Calculated properties

At the r²SCAN+U level, orthorhombic yttrium chromite shows a magnetization M of 0.00 μB per atom.
At the DFT (r2SCAN) level, Mn3P (I-4) shows a magnetization M of 0.00 μB per atom.
At the r²SCAN+rVV10 level, LiAu2Bi (Cmcm) shows a magnetization M of 0.00 μB per atom.
According to r²SCAN+U, Mn2FeMoO6 (P1) has a magnetization M of 0.40 μB per atom.
At the r²SCAN+rVV10 level, Rb3Hg4Bi2 (C2/m) shows a magnetization M of 0.00 μB per atom.
According to r²SCAN+rVV10, CrNb3S6 (P6_322) has a magnetization M of 0.30 μB per atom. When it is measured, the saturation moment per atom is 0.268 μB (sqrt3 x sqrt3 Cr-intercalated 2H-NbS2, single crystal, 2 K, M(H) magnetometry).
According to DFT (r2SCAN), YB2C2 (P4/mbm) has a magnetization M of 0.00 μB per atom.
According to hybrid DFT (HSE06), ullmannite-type IrSbSe (P2_13) has a magnetization M of 0.00 μB per atom.
According to DFT (r2SCAN), LuFeB4 (Pbam) (remark: the magnetic order is undecided) has a magnetization M of 0.00 μB per atom.
At the DFT (r2SCAN) level, LaNiGa (P21/c) shows a magnetization M of 0.00 μB per atom.
According to DFT (r2SCAN), Th2C (Fd-3m) (remark: the magnetic order is undecided) has a magnetization M of 0.19 μB per atom.
According to DFT (r2SCAN), KNi4Sb12 (Im-3) has a magnetization M of 0.00 μB per atom.
At the r²SCAN+U level, LiVOF3 (P2_1) (remark: the magnetic order is undecided) shows a magnetization M of 0.17 μB per atom.
At the DFT (r2SCAN) level, Mo15Se19 (P63/m) shows a magnetization M of 0.00 μB per atom.
According to DFT (r2SCAN), K2TaCl6 (potassium hexachlorotantalate(IV)) (I4/mmm) (remark: the magnetic order is undecided) has a magnetization M of 0.11 μB per atom.
At the r²SCAN+U level, Cu7V6O19 (P-1) shows a magnetization M of 0.00 μB per atom.
At the r²SCAN+rVV10 level, spinel CuTi2S4 shows a magnetization M of 0.10 μB per atom.
At the DFT (r2SCAN) level, SrAl2Se4 (Cccm) shows a magnetization M of 0.00 μB per atom.
According to r²SCANh, half-Heusler TiRhSb has a magnetization M of 0.00 μB per atom.
At the DFT (r2SCAN) level, SrZrSi2O7 (P2_1/c) shows a magnetization M of 0.00 μB per atom.
At the r²SCAN+U+rVV10 level, Y2CuGe4O12 (P-1) (remark: the magnetic order is undecided) shows a magnetization M of 0.05 μB per atom.
At the r²SCAN+rVV10 level, Li4B2O5 (C2/c) shows a magnetization M of 0.00 μB per atom.
At the r²SCAN+rVV10 level, Ag2BeSnTe4 (I-4) shows a magnetization M of 0.00 μB per atom.
According to DFT (r2SCAN), Pd2Se3 (Pmmn) has a magnetization M of 0.00 μB per atom.